First-principles data

cubic TaWMo2 (No. 225) / r2SCAN meta-GGA / electron-phonon resistivity at 300 K 5 μΩ·cm
tetragonal TaMo3 (No. 123) / r2SCAN meta-GGA / electron-phonon resistivity at 300 K 5 μΩ·cm
cubic PdRuGe (No. 216) / DFT (PBEsol) / electron-phonon resistivity at 300 K 11 μΩ·cm
face-centered cubic aluminum, +1.5% (001) biaxial strain, out-of-plane dimension fixed / DFT (PBEsol) / electron-phonon resistivity at 300 K 3 μΩ·cm; vs experimental value: unstrained Al (Fm-3m): resistivity = 2.67 μΩ cm (bulk)
hexagonal ordered Hf0.5Ti0.5N (No. 187) / DFT (PBEsol) / electron-phonon resistivity at 300 K 18 μΩ·cm
B2 MgAg / r2SCAN meta-GGA / electron-phonon resistivity at 300 K 4 μΩ·cm; vs experimental value: resistivity = 4.873 μΩ cm
AuIn2 (Fm-3m) / DFT (PBEsol) / electron-phonon resistivity at 300 K 8 μΩ·cm; vs experimental value: resistivity = 6.3 μΩ cm (273 K)
tetragonal CaRu2P2 (No. 139) / DFT (PBEsol) / electron-phonon resistivity at 300 K 15 μΩ·cm
tetragonal TaWSi4 (No. 123) / DFT (PBEsol) / electron-phonon resistivity at 300 K 15 μΩ·cm
tetragonal ordered Zr0.5Hf0.5C (No. 123) / DFT (PBEsol) / electron-phonon resistivity at 300 K 16 μΩ·cm
tetragonal TaWMo (No. 107) / DFT (PBEsol) / electron-phonon resistivity at 300 K 4 μΩ·cm
VTaB2 (P-6m2) / DFT (PBEsol) / electron-phonon resistivity at 300 K 22 μΩ·cm
trigonal ZrNbCN (No. 156) / DFT (PBEsol) / electron-phonon resistivity at 300 K 21 μΩ·cm
CsCl-type MgRh / r2SCAN meta-GGA / electron-phonon resistivity at 300 K 4 μΩ·cm
NaTl-type lithium aluminide / DFT (PBEsol) (remark: doubtful) / electron-phonon resistivity at 300 K 35 μΩ·cm; vs experimental value: resistivity = 21 μΩ cm (295 K)
cubic TiNbMo2 (No. 225) / r2SCAN meta-GGA / electron-phonon resistivity at 300 K 14 μΩ·cm
trigonal SbAuPdSn (No. 156) / DFT (PBEsol) / electron-phonon resistivity at 300 K 15 μΩ·cm
Mo3Ag (Pm-3n) / DFT (PBEsol) / electron-phonon resistivity at 300 K 32 μΩ·cm
tetragonal titanium aluminide (No. 129), superlattice with 2/2 periodicity / DFT (PBEsol) / electron-phonon resistivity at 300 K 45 μΩ·cm; vs experimental value: TiAl (P4/mmm): resistivity = 31 μΩ cm (295 K)
Nb2AlC MAX phase (No. 194), keeping the Nb2GaC lattice / DFT (PBEsol) / electron-phonon resistivity at 300 K 16 μΩ·cm; vs experimental value: unstrained Nb2AlC (P63/mmc): resistivity = 29 μΩ cm (300 K)
δ-titanium nitride / r2SCAN meta-GGA / electron-phonon resistivity at 300 K 17 μΩ·cm; vs experimental value: resistivity = 25 μΩ cm (bulk)
tetragonal diplatinum silicide / DFT (PBEsol) / electron-phonon resistivity at 300 K 4 μΩ·cm; vs experimental value: Pt2Si (I4/mmm): resistivity = 35.2 μΩ cm (film, 295 K, four-point probe)
4H-Au (P63/mmc) / DFT (PBEsol) / electron-phonon resistivity at 300 K 3 μΩ·cm; vs experimental value: Au (Fm-3m): resistivity = 2.21 μΩ cm (at 293 K)
hcp magnesium / r2SCAN meta-GGA / electron-phonon resistivity at 300 K 4 μΩ·cm; vs experimental value: resistivity = 4.4 μΩ cm (bulk value)